When K2Tl3FeO4 [Ibam] is calculated with DFT (r2SCAN), the calculated gap between filled and empty bands at the mesh's k-points, which can be wider than the band gap (0 if under 0.1 eV) is 0.64 eV. When trigonal ZrSi$_{5}$C$_{6}$ [P3m1, no. 156] is calculated with DFT (LDA) (remark: doubtful: it includes the strain energy of another functional's geometry), the formation energy is -0.1 eV per atom. When monoclinic CuAuSn$_{6}$Bi$_{2}$ [C2, no. 5] is calculated with DFT-PBEsol, the volume is 25 Å³ per atom. We ran hybrid DFT (HSE06) on trigonal TiSiC$_{2}$ [P3m1, no. 156] (-2.4% uniaxial deformation along [1$\bar{1}$00]) and found that its calculated band gap is 1.5 eV. When orthorhombic VSnS$_{4}$ [Cmmm, no. 65] (pressurized to 2 GPa) is calculated with DFT-PBEsol, the density of states within about 0.2 eV of the Fermi level is 0.372 states/eV per atom, the spin polarisation near the Fermi level is 61.59 % and the largest spin moment on one atom is 1.083 μB. We ran AM05 on wurtzite copper(I) iodide (+3% strain along the [0001] axis, no transverse cell relaxation) and found that its calculated smallest direct gap is 1.127 eV. Measurements on unstrained CuI (zincblende, F-43m) find a band gap of 3.1 eV. When CsCl-type LiPb (-1.2% uniaxial deformation along [110]) is calculated with revPBE, the calculated band gap is 0.0 eV. When an atomically thin sheet of Mo$_{3}$Se$_{5}$S (+1.5% equibiaxial in-plane strain) is calculated with hybrid DFT (HSE06), the calculated band gap is 1.8 eV. When rhombohedral CrNiTe$_{2}$ [R3m, no. 160] is calculated with DFT-PBE, the density of states within about 0.2 eV of the Fermi level is 0.787 states/eV per atom, the mean Fermi velocity is 3.562 10⁵ m/s, the spin polarisation near the Fermi level is 50.15 % and the largest spin moment on one atom is 3.343 μB. We ran DFT-PBEsol on monoclinic Cd$_{3}$MgTe$_{2}$Se$_{2}$ [Pm, no. 6] and found that its density is 5.211 g/cm³, its mean distance to the nearest neighbour is 2.658 Å, its lattice constant a is 7.255 Å, its lattice constant b is 4.440 Å, its lattice constant c is 7.664 Å and its β of the conventional cell is 90.00 °. When HfZrGe2O8 [P2] (+1.12% shear strain between [010] and [001]) is calculated with DFT (r2SCAN), the electron effective mass is 0.50 electron masses. When rhombohedral InAlSb$_{2}$ [R3m, no. 160] (pressurized to 8 GPa) is calculated with HSE06@PBE, the calculated band gap is 1.3 eV. We ran DFT-PBE on rhombohedral Mg$_{2}$SnGeO$_{6}$ [R3, no. 146] and found that its electron effective mass is 0.30 electron masses. When rocksalt magnesium oxide is calculated with DFT-PBEsol (remark: without LO-TO splitting), the highest zone-center phonon is 393 cm⁻¹. When it is measured, the highest zone-centre phonon is 396.5 cm⁻¹ (rocksalt, single crystal, 295 K, infrared reflectance). When trigonal Zn$_{4}$S$_{3}$Se [P3m1, no. 156] (+2% strain along the [11$\bar{2}$0] axis, no transverse cell relaxation) is calculated with PET-OMat-S (machine-learned potential), the energy relative to the unstrained cell is 2.786 meV/atom and the uniaxial stress, positive in tension is 2.078 GPa. When KLiTaNbO6 [R3] is calculated with SevenNet-l3i5 (machine-learned potential), the formation energy is -2.5 eV per atom. We ran DFT-PBEsol on tetragonal tantalum disilicide (TaSi$_{2}$) [I4/mmm, no. 139] (remark: without LO-TO splitting) and found that its highest zone-center phonon is 351 cm⁻¹. We ran HSE06@PBE on ilmenite CdSnO3 [R-3] and found that its calculated band gap is 2.7 eV. Experimentally, CdSnO3 (R-3) has a band gap of 3.07 eV (ilmenite). We ran r2SCAN+D3(BJ) on PaOBr3 [C2/m] (remark: without LO-TO splitting) and found that its highest zone-center phonon is 579 cm⁻¹. We ran SCAN on CdMg3S2Se2 [P3m1] (remark: doubtful: it includes the strain energy of another functional's geometry) and found that its formation energy is -1.3 eV per atom. We ran DFT-PBEsol on orthorhombic Hf$_{2}$NbTi$_{2}$C$_{5}$ [Imm2, no. 44] ((001) biaxial strain, ε = +1%) and found that its density of states within about 0.2 eV of the Fermi level is 0.225 states/eV per atom, its energy relative to the unstrained cell is 4.020 meV/atom and its mean in-plane stress, positive in tension is 5.807 GPa. When K2BaSi4 [Ima2] (+0.8% uniaxial strain along [010]) is calculated with DFT-PBE, the energy relative to the unstrained cell is 0.130 meV/atom and the uniaxial stress, positive in tension is 0.167 GPa. We ran MACE-MPA-0 (machine-learned potential) on TaVCo6 [P-6m2] and found that its volume is 12 Å³ per atom. We ran rev-vdW-DF2 on monoclinic Sn$_{3}$GeO$_{4}$ [Cm, no. 8] (pressurized to 8 GPa) and found that its volume is 15 Å³ per atom. When rhombohedral Sr$_{11}$Eu$_{3}$Sn$_{3}$As$_{12}$ [R3, no. 146] is calculated with PBE+U, the lattice constant a is 13.18 Å and the lattice constant c is 17.43 Å. When orthorhombic CuSc [Cmcm, no. 63] is calculated with DFT-PBEsol, the density of states within about 0.2 eV of the Fermi level is 0.835 states/eV per atom. We ran DFT-PBEsol on monoclinic CaZn$_{2}$N$_{2}$ [P2/m, no. 10] (remark: doubtful: the average over energy may be far from the value at the Fermi level itself, and can even change the other way) and found that its density of states within about 0.2 eV of the Fermi level is 0.121 states/eV per atom. When monoclinic AlInCu$_{2}$ [P2/m, no. 10] is calculated with SevenNet-l3i5 (machine-learned potential) (remark: doubtful: it relaxed to a cell whose proportions differ from the given one's by over 8%), the formation energy is 0.0 eV per atom. When tetragonal LaIrSi$_{3}$ [I4mm, no. 107] is calculated with DFT-PBE, the density of states within about 0.2 eV of the Fermi level is 0.331 states/eV per atom, the Drude plasma energy (mean over directions) is 3.876 eV, the Drude plasma energy (in the basal plane) is 3.892 eV, the Drude plasma energy (along c) is 3.845 eV, the resistivity times mean free path, ρλ (mean over directions) is 19.61 10⁻¹⁶ Ω m² and the resistivity times mean free path, ρλ (in the basal plane) is 19.89 10⁻¹⁶ Ω m². When tetragonal iron(II) sulfide is calculated with rVV10, the elastic constant C13 is 21.90 GPa, the elastic constant C33 is 40.77 GPa, the elastic constant C44 is 10.32 GPa and the Poisson's ratio (Hill average) is 0.272. We ran PBE+D3(BJ) on orthorhombic ScB$_{7}$N$_{8}$ [Imm2, no. 44] and found that its volume is 10 Å³ per atom. When tetragonal ScCu$_{2}$ [I4/mmm, no. 139] ((001) biaxial strain, ε = -0.8%) is calculated with PET-MAD-S 1.6 (machine-learned potential) (remark: without LO-TO splitting), the highest zone-center phonon is 253 cm⁻¹.